First-principles data

1. HfZrTiSiO8 (space group I-4m2): GLLB-SC calculated band gap Eg 6.22 eV
2. rhombohedral lithium nickelate, (0001) biaxial strain, ε = +3.6%: SCAN calculated band gap Eg 0.00 eV; vs lab value: unstrained LiNiO2 (R-3m): band gap = 0.4 eV (powder)
3. Zn3Be2S4Se (space group R3m): PBE0 calculated band gap Eg 4.67 eV
4. PtHfSe4 (space group P2/m), (100) biaxial strain, ε = +1%: LDA (remark: doubtful: the gap is so narrow that the bands may be crossed or inverted) calculated band gap Eg 0.10 eV
5. h-BN (space group P63/mmc), -4.5% biaxial strain in the (0001) plane, other dimensions held: GFN1-xTB (tight binding) calculated band gap Eg 3.72 eV; vs lab value: unstrained BN (hexagonal, P63/mmc): band gap = 6.4 eV (approximate)
6. MoSi2-type CuHf2: RPBE calculated band gap Eg 0.00 eV
7. NbVO4 (space group P21), uniaxial strain ε = +2% along [100]: PBEsol calculated band gap Eg 0.00 eV
8. CrK3F7 (space group P4/mbm), ferromagnetic configuration: HSE06 calculated band gap Eg 2.25 eV
9. Ti2NiMgO6 (space group R3), (0001) biaxial strain, ε∥ = +2%, ε⊥ = 0: PBEsol (remark: doubtful) calculated band gap Eg 1.08 eV
10. PbSi4C5 (space group R3m): HSE06+D3(BJ) calculated band gap Eg 1.18 eV
11. BiScO3 (space group P63/mmc): PBE calculated band gap Eg 1.78 eV
12. GeSiO4 (space group P63): PBEsol calculated band gap Eg 4.19 eV
13. fresnoite-type TiSr2Si2O8: HSEsol calculated band gap Eg 5.83 eV
14. Li2Na2OSe (space group R3m): HSE06@PBE calculated band gap Eg 2.59 eV
15. YAlO3 (space group Pnma): r2SCAN calculated band gap Eg 6.26 eV
16. InSc4AlN6 (space group C2/m): PBE calculated band gap Eg 0.92 eV